First-principles data

compound, symmetry, method, volume [Å³ per atom], experimental value
PuB6O12, R-3, r2SCAN+rVV10, 12.8, -
Ni3Co2O6, C2/m, r2SCAN+U, 9.3, -
MgTa2N, P6_3/mmc, r2SCAN meta-GGA, 15.0, -
TaMnGa4Al2, P-4m2, r2SCAN meta-GGA, 15.3, -
Na2Hf3N4, R-3m, DFT (PBEsol), 14.0, -
La2Cu2Te, R-3m, r2SCAN meta-GGA, 26.4, -
SnTa2O6, P-1, r2SCAN meta-GGA, 15.2, SnTa2O6 (Cc): volume 12.85 Å³/atom (diffraction)
Ag2BeSiTe4, I-4, r2SCAN meta-GGA, 28.1, -